Calculated properties

SmAgSe2 (space group P3m1), temperature: 300, carriers: holes, doping: 19 | derived from HSE06 and from r²SCAN's bands with HSE06's correction to the gap (with spin-orbit coupling) (remark: 4f levels left out) | computed E_gap with SO coupling 2.32 eV
CuCoMn2O6 (space group P1) | r²SCAN+U | net magnetization 0.2 μB/atom
PdIn3 (space group P4/mmm) | r²SCAN, for the best-conducting or the mean polarisation | E_pl of the lowest plasmon mode (best-conducting or average polarization) 11.62 eV
Rb2NaTlBr6 (space group Fm-3m) | r²SCAN+rVV10 | ρ 4.29 g cm⁻³ | formation energy with respect to competing phases 34 meV atom⁻¹ | cohesive energy per atom 2.80 eV atom⁻¹
rock-salt lead monotelluride (space group Fm-3m), temperature: 300 | Boltzmann equation in PET-MAD, on a structure that the potential relaxed and DFT didn't | mean frequency-normalised phonon linewidth at 300 K from MLIP-based Boltzmann transport 12.7 %
CsTaS3 (space group P63mc) | r²SCAN | electron density-of-states effective mass 1.98 m_e | minimum directional electron effective mass 1.28 m_e | effective electron mass m_n* in the direction of largest mass 2.25 m_e | CB to CB+1 separation ΔE at the CBM k-point 1.35 eV | DOS effective mass m_d* for holes 1.34 m_e | smallest principal effective mass of holes 1.35 m_e
HfSn2S6 (space group P-3m1) | HSE06 | computed bandgap 2.0 eV
CaIn2S4 (calcium indium sulfide) (space group P-3m1) | LDA | net magnetization 0.0 μB/atom
Sr2TiNbO6 (space group I4/m) | r²SCAN | α_V K_T (r2SCAN, 300 K) 4.99 MPa/K
Cd2SeBr2 (space group P3m1) | HSE06+D3 | volume per atom 28 Å^3/atom
Rb2Pd3Se4 (space group Fddd) | HSE06 | computed bandgap 1.7 eV
ScNiAl5 (space group P4/mmm) | r²SCAN | lowest Γ-point optical vibrational wavenumber 181 cm⁻¹ | highest zone-centre vibrational wavenumber excluding the longitudinal-optical (LO) shift 379 cm⁻¹
LiNiAl5 (space group P4/mmm) | r²SCAN | net magnetization 0.0 μB/atom
TlIrO3 (space group P63/mmc), wavelength: 633, thickness: 10 | r²SCAN | smallest principal value of ħω_p 1.85 eV | transparency bandwidth above the lowest plasmon energy 0.91 eV | optical reflectivity at a wavelength of 633 nm 15 % | −ε′/ε″ (633 nm) 0.00 | lightness in CIE L*a*b* colour space 47 | a* 1
GeB2O5 (space group P3221) | r²SCAN | electronic contribution to the dielectric constant 2.57 | lowest Γ-point optical vibrational wavenumber 62 cm⁻¹ | maximum zone-center phonon frequency with LO-TO splitting 1482 cm⁻¹
ZnBeSi4O10 (space group P2) | r²SCAN | volume per atom 13 Å^3/atom
AgI (silver monoiodide) (space group P63/mmc) | r²SCAN | volume per atom 29 Å^3/atom; vs measured: AgI (P6mm): volume = 34.45 Å³/atom (diffraction)
LiN3 (lithium azide) (space group R-3m) | r²SCAN | volume per atom 12 Å^3/atom
PbLaO2Cl (space group I4mm) | r²SCAN | ρ 6.52 g cm⁻³ | cohesive energy per atom 5.32 eV atom⁻¹
WSb2O6 (space group P-3) | r²SCAN+D4 | net magnetization 0.0 μB/atom
(H3O)PbI3 (space group Ama2) | r²SCAN | net magnetization 0.0 μB/atom
GeSb2 (space group Pnma) | r²SCAN | ρ 5.39 g cm⁻³ | cohesive energy per atom 2.91 eV atom⁻¹
ThBeSn (space group I41md) | r²SCAN | net magnetization 0.0 μB/atom
CsAu (caesium auride) (space group Pm-3m) | HSE06 | computed bandgap 1.1 eV; vs measured: optical gap = 2.6 eV (optical absorption)